Simulation summary

## antifluorite Na2S(111) surface, t_film = 3.8 Å
PBE+D3 results
ionization potential: 3.73 eV

## TiVO4 (titanium vanadium oxide) [Pmn21, no. 31]
GGA-PBEsol results
highest spin moment of any atom: 0.627 μB

## ordered Sn0.5Ge0.5O2(100) surface [P-421m, no. 113], t_film = 9.2 Å
PBE+D3(BJ) results
ionization potential: 7.74 eV

## ZrNbCN [P4/mmm], neutral C vacancy, 32-atom cell, from the pure elements
SevenNet-0 (machine-learned potential) results
E_form: 1.17 eV

## TiNbGe2 [Cmmm], (010) surface, 4.7 Å film
GGA-PBEsol results
surface formation energy: 1.15 J m⁻²

## CaC2-type BaO2
r²SCAN results
volume per atom: 16.6 Å³ per atom
experiment: volume = 16.52 Å³/atom (diffraction)

## Na3SbO4 [P2/c, no. 13], N_O defect (5-fold site), dopant: N, 12.5%
r²SCAN results
remark: doubtful
highest spin moment of any atom: 0.596 μB

## intermetallic NiCuIn(11-20) surface [P3m1, no. 156], t_film = 4.2 Å
GGA-PBE results
mean nearest-neighbour (NN) spacing: 2.574 Å
distance between the top and bottom atomic planes of the slab: 3.035 Å
shortest nearest-neighbor distance: 2.555 Å

## Ga4AlPAs4 [I-4m2]
GGA-PBEsol results
remark: doubtful
low-frequency dielectric constant: 14.6

## monoclinic GaTe [C2/m, no. 12], free-standing 2D crystal, 2L
PBE+D4 results
remark: doubtful: it includes the strain energy of another functional's geometry
cleaving energy: 0.60 J m⁻²

## intermetallic Li2AuCd [Fm-3m, no. 225], neutral Cd_Au defect, 32-atom supercell, elemental reference states
GGA-PBEsol results
E_form: 0.78 eV

## TaWS2Se2 [P-6m2, no. 187], In_Ta defect, 1/4 substitution
rev-vdW-DF2 results
remark: doubtful: it includes the strain energy of another functional's geometry
substitution energy: 3.96 eV

## intermetallic NiAuSn8 [C222, no. 21]
GGA-PBE results
formation energy from the elements: -0.09 eV atom⁻¹

## In2SeS [R3m], I substituting for Se, 1 in 7
DFT-LDA results
remark: doubtful: it includes the strain energy of another functional's geometry
substitution energy: 0.54 eV

## Bi5SbTe9 [Cm, no. 8]
DFT-LDA results
computed energy gap: 0.17 eV

## TaSiC2 [P3m1, no. 156]
GGA-PBEsol results
electronic DOS in a window of about ±0.2 eV centered on the Fermi energy: 0.484 states/eV per atom
mean Fermi speed: 3.347 10⁵ m/s

## TiO2 [I-42d]
GGA-PBEsol results
maximum phonon frequency at Γ (simulation cell): 997.4 cm^-1

## Bi3SbTe6 [Pm, no. 6], free-standing 2D crystal, 1 ML
PBEsol+D3 results
computed direct gap Eg,dir: 1.105 eV

## LiAsSe2 [C2/m, no. 12]
HSE06+D3(BJ)-ATM results
computed widest band gap in the vicinity of the Fermi level: 0.800 eV
computed gap between the highest occupied and lowest unoccupied levels: 0.800 eV
experiment: LiAsSe2 (Cc): band gap = 1.11 eV (powder)

## MoRuN2 (molybdenum ruthenium nitride) [P63/mmc, no. 194], Sn_Mo defect, dopant: Sn, 12.5%
r²SCAN results
electronic DOS in a window of about ±0.4 eV centered on the Fermi energy: 0.718 states/eV per atom

## Hf2Ti2C3N [R3m, no. 160], neutral V_C defect (site 3 of 3), 32-atom supercell, elemental reference states
GGA-PBEsol results
E_form: 1.47 eV

## MoW2O9 [P-3m1]
r²SCAN results
remark: doubtful
reciprocal of the direction-averaged inverse hole effective mass: 1.668 mₑ

## TaMoSe4 (tantalum molybdenum selenide) [Cm, no. 8], free-standing 2D crystal, 1 ML
r²SCAN+D3(BJ) results
formation energy from the elements: -0.73 eV atom⁻¹

## TaTiO4 (tantalum titanium oxide) [Cmmm, no. 65]
vdW-DF-C09 results
remark: doubtful: it includes the strain energy of another functional's geometry
formation energy from the elements: -3.13 eV atom⁻¹